First-principles data

r2SCAN+D4 gives Cd2I2Te in R-3m a calculated smallest valence-to-conduction band separation at the same k-point of 1.00 eV. r²SCAN predicts that As3Fe2NbNiTi2 in I-4m2 has a net spin moment of 0.00 μ_B/atom. r²SCAN gives LiCaTa2O4F in P-6c2 a bulk modulus B of 130 GPa. r2SCAN+rVV10 gives SiNF in P63mc an atomic volume of 11.3 Å3/atom. HSE06 predicts that TaSbO4 in Cc has an enthalpy of formation of -2.27 eV per atom. DD-RSH-CAM with spin-orbit coupling predicts that AsBiO3 in Pna21 has a calculated DD-RSH-CAM E_g(min. direct) − E_g(fundamental) of 0.02 eV. HSE06 predicts that MgSi2P2Cl2 in R-3m has a calculated smallest valence-to-conduction band separation at the same k-point of 3.04 eV. PBE0 predicts that Br3F13Sr2 in P-1 has a calculated smallest valence-to-conduction band separation at the same k-point of 6.02 eV, a calculated fundamental gap including spin–orbit effects of 5.99 eV, a mass density of 3.09 g/cm^3 and an E_compound − E_competing phases of 9 meV/atom. r²SCAN predicts that AuCs7ORb2 in Cmcm (remark: the magnetic order is undecided) has a net spin moment of 0.00 μ_B/atom. PBEsol gives Hg2Y in P-62m a rigidity modulus of 41 GPa and a modulus of elasticity of 104 GPa. r2SCAN+U gives AgCu4Na3O8 in C2/m a bulk modulus B of 68 GPa. r2SCAN+rVV10 predicts that CaS6Zr3 in C2/m has an enthalpy of formation of -1.98 eV per atom. r²SCAN predicts that Cs4Sn2Br3Cl9 in Cmm2 has a rigidity modulus of 6 GPa and a modulus of elasticity of 16 GPa. r2SCAN+U with the gap of HSE06, with independent particles gives FeNb2O12Ti3 in Cmmm an extinction coefficient k of the film at 248 nm of 1.45 and a refractive index n of the film at 248 nm of 2.56. r²SCAN predicts that Cs2Hf6O13 in C2/m has an atomic volume of 15.9 Å3/atom. r2SCAN+DMFT at 600 K with a fixed double counting predicts that Nd7O24Ru8 in Pm (double counting: fixed, bands: r2scan, kelvin: 600) has a change in resistivity ρ on lowering the assumed scattering rate from Γ to Γ/10 of 27 % and a κ_el (DMFT, PM phase, T = 600 K) of 3.4 W m⁻¹ K⁻¹. r²SCAN gives NaBO2 in R-3m a mass density of 2.06 g/cm^3, an E_compound − E_competing phases of 164 meV/atom and a crystal binding energy relative to isolated atoms of 5.51 eV per atom. In experiments on NaBO2 (R-3c), the density is 2.46 g/cm³ (298 K). r²SCAN gives Bi2CdIr2Sr in P-4m2 an atomic volume of 24.9 Å3/atom. r2SCANh predicts that rock-salt CdSe has an atomic volume of 22.9 Å3/atom. Experiment gives CdSe (P63mc) a volume of 28.05 Å³/atom (diffraction). r2SCAN, from the Fermi surface gives Ga2YZn in Cmcm a ⟨ω_p⟩ of 4.50 eV. r²SCAN predicts that MgO5Si2 in Cmme has a mass density of 2.27 g/cm^3, an E_compound − E_competing phases of 45 meV/atom and a crystal binding energy relative to isolated atoms of 6.16 eV per atom. r2SCAN+rVV10 gives a (114)-oriented surface of KLa3SrTe10 in I4mm a surface energy σ of 0.50 J m⁻². r²SCAN gives AsCdGaS in Pmm2 a bulk modulus B of 65 GPa. r²SCAN predicts that Au5Re2Ta3 in P4/mmm has a rigidity modulus of 54 GPa and a modulus of elasticity of 149 GPa.